Computed values

Compound; Space group; System; lab value; Method; Result
spinel ZnCr2S4; Fd-3m; -; -; revTPSS; spin moment of chromium 2.62 μ_B
A15 trimolybdenum silicide; -; -; Young's modulus = 294.2 GPa (293 K), C11 = 505 GPa (single crystal, nanoindentation); r2SCANh; "aggregate shear modulus 149 GPa; tensile modulus (isotropic) 380 GPa; Poisson's ratio of a randomly oriented polycrystal 0.272; c11 525 GPa; c12 155 GPa; c13 155 GPa"
Al2SiO4(OH)2; Pnma; -; -; rev-vdW-DF2; K0 154 GPa
orthorhombic plumbous bromide; -; using the r2SCAN-rVV10 relaxed structure; band gap = 4.23 eV (from exciton spectrum); PBE0; calculated smallest direct band-gap energy Eg,dir 4.85 eV
PdIn; Pm-3m; -; a = 3.243 Å; revTPSS; cell length a 3.241 Å
D019 yttrium trialuminide; P6_3/mmc, #194; -; a = 6.276, c = 4.582 Å (Ni3Sn type, single crystal, X-ray diffraction); revPBE+D3; "cell length a 6.134 Å; lattice constant c 4.567 Å"
half-Heusler HoNiSb; -; -; -; HSE06+D3; E_form -1.17 eV per atom
indium orthoniobate; P2/c, #13; -; volume = 11.96 Å³/atom (diffraction); revPBE; average volume per atom 12.7 Å3/atom